DFT results

According to DFT-PBE, Hf3Si3N8 (Pm, No. 6) has a mean atomic volume of 14 Å^3/atom. At the DFT-PBEsol level, AsAlN2 (P3m1, No. 156) shows a formation energy of -0.3 eV atom⁻¹. According to DFT-r2SCAN, BaNbPO2 (P4/mmm, No. 123) has a mean atomic volume of 17 Å^3/atom. At the DFT-PBEsol level, BaSrGe2S6 (P-6m2, No. 187) shows a calculated E_gap of 0.0 eV. At the SCAN level, ZrTiTa2Si2 (Amm2, No. 38) (remark: doubtful: it includes the strain energy of another functional's geometry) shows a formation energy of -0.2 eV atom⁻¹. At the DFT-PBEsol level, HfSiC2 (Pmm2, No. 25) shows a mean atomic volume of 12 Å^3/atom. According to DFT (LDA), Ge2SSe (P2_1/m, No. 11) (sheared by +1.5% between the [100] and [010] axes) has a conduction-band effective mass of 0.18 mₑ. At the DFT-r2SCAN level, In4PAs3 (P-43m, No. 215) (-0.8% uniaxial deformation along [111]) shows an energy difference ΔE with respect to the unstrained lattice of 0.567 meV atom⁻¹ and an axial stress under uniaxial loading (tensile positive) of -0.792 GPa. According to DFT-r2SCAN, Ta3Al3C5 (P6_3/mmc, No. 194) (under 5 GPa pressure) has a calculated E_gap of 0.0 eV. According to DFT-r2SCAN, HfTi2Mo3N6 (P3m1, No. 156) ((0001) plane strained biaxially by +1.6%, remaining dimensions unchanged) has a N(E) within ~0.4 eV of E_F of 0.406 states/eV per atom, an energy difference ΔE with respect to the unstrained lattice of 10.04 meV atom⁻¹ and an average of the two in-plane principal stresses (tension taken as positive) of 9.819 GPa. At the PBE+D3(BJ) level, Bi4Te3SSe2 (Pm, No. 6) (-2% uniaxial deformation along [001]) shows an energy difference ΔE with respect to the unstrained lattice of 1.249 meV atom⁻¹ and an axial stress under uniaxial loading (tensile positive) of -0.652 GPa. At the AM05 level, InGaNAs (R3m) (+1.2% biaxial strain in the (0001) plane) shows a N(E) within ~0.2 eV of E_F of 0.275 states/eV per atom. Experimentally, MnAs (P63/mmc) has an ordered moment of 3.5 μB (NiAs type, powder, for Mn, 130 K, magnetic form factor extrapolated to zero scattering vector, neutron diffraction). At the DFT (LDA) level, MnAs (P6_3/mmc, No. 194) shows a N(E) within ~0.2 eV of E_F of 0.959 states/eV per atom, an average band velocity magnitude at E_F of 3.103 10⁵ m/s, a spin polarization P close to the Fermi level of -34.61 % and a largest atomic spin magnetic moment of 1.897 μB. When GaAl2N3 (alloy, P63mc) is measured, the band gap is 4.87 eV (film, optical transmittance and reflectance). At the PBE+D3 level, GaAl2N3 (Cmc2_1, No. 36) (sheared by +1.5% between the [010] and [100] axes) shows a calculated E_gap of 3.5 eV. According to revTPSS, TaRuIrCo (Pmmm) (remark: doubtful: it includes the strain energy of another functional's geometry) has a formation energy of -0.4 eV atom⁻¹. According to DFT (LDA), SnSi3C2Ge2 (P3m1, No. 156) has a N(E) within ~0.2 eV of E_F of 0.186 states/eV per atom. According to vdW-DF-cx, MoSTe (R3m) (+2.4% biaxial strain in the (0001) plane) has a lowest zone-centre optic mode frequency (negative when imaginary) of 160.5 1/cm. According to DFT (LDA), Sr2PbNbO6 (Fm-3m, No. 225) has a mean atomic volume of 15 Å^3/atom. Experiment gives IrSb3 (Im-3) a = 9.253 Å (skutterudite, 298 K) and a density of 9.35 g/cm³ (skutterudite). According to DFT-r2SCAN, IrSb3 (Im-3) has a cell parameter a of 9.327 Å, a volumetric mass density of 9.127 g cm⁻³, an average nearest-neighbor distance ⟨d_NN⟩ of 2.635 Å, a minimum distance from Ir to its nearest neighbors of 2.635 Å and a maximum distance from Ir to its first-shell neighbors of 2.635 Å. According to SCAN, KScF4 (I-4m2) has a harmonic mean of the directional hole effective masses of 3.804 mₑ. At the HSE06@PBE level, InNO4 (P3_121, No. 152) shows a calculated E_gap of 3.6 eV. In experiments on Si0.5Ge0.5 (diamond-type random alloy, Fd-3m), the highest zone-centre phonon is 490 cm⁻¹ (film, 300 K, Raman scattering). At the Tersoff (force field) level, wurtzite SiGe (P6_3mc, No. 186) (-1.5% uniaxial deformation along [11-20]) (remark: without LO-TO splitting) shows a highest optical phonon frequency at Γ of 457 1/cm. At the rigid-ion Morse (force field) level, CaFe2O4 (Cmcm, No. 63) (-2% uniaxial deformation along [001]) (remark: doubtful: it relaxed to a cell whose proportions differ from the given one's by over 8%) shows an energy difference ΔE with respect to the unstrained lattice of 3.252 meV atom⁻¹ and an axial stress under uniaxial loading (tensile positive) of -5.118 GPa. According to RPBE, a 2D form of Y2Sb4Te9 has a calculated E_gap of 1.1 eV. According to DFT-PBEsol, Ag4TiS4 (I-42m) (remark: doubtful) has a conduction-band effective mass of 0.91 mₑ. According to DFT-PBE, Hf3ZrTiN5 (Imm2, No. 44) (biaxial ε_∥ = +1.5%, (001) plane) has a N(E) within ~0.2 eV of E_F of 0.356 states/eV per atom, an energy difference ΔE with respect to the unstrained lattice of 7.905 meV atom⁻¹ and an average of the two in-plane principal stresses (tension taken as positive) of 7.227 GPa. At the DFT-PBE level, CaNi2Ga2Al (Cmcm, No. 63) shows a magnetic moment of 0.0 μ_B/atom. At the PBE+D3(BJ) level, Sb2STe2 (R3m) shows a harmonic mean of the directional hole effective masses of 0.181 mₑ, an arithmetic mean of the Voigt and Reuss shear moduli of 25.26 GPa, a polycrystalline Young's modulus (Hill) of 63.01 GPa, a C11 of 85.48 GPa and a C12 of 26.37 GPa. At the DFT-PBEsol level, CuAu-ordered InGaP2 (P-4m2) shows a lowest zone-centre optic mode frequency (negative when imaginary) of 78.98 1/cm. At the rigid-ion Morse (force field) level, TiSi2O6 (C2, No. 5) (+2% uniaxial deformation along [010]) shows an energy difference ΔE with respect to the unstrained lattice of 0.963 meV atom⁻¹ and an axial stress under uniaxial loading (tensile positive) of 1.081 GPa. At the DFT-r2SCAN level, ScGaBN3 (P-3m1, No. 164) shows a mean atomic volume of 11 Å^3/atom. At the DFT (LDA) level, Al2SbBi (R3m, No. 160) shows a calculated lowest direct band-gap energy E_dir of 0.475 eV.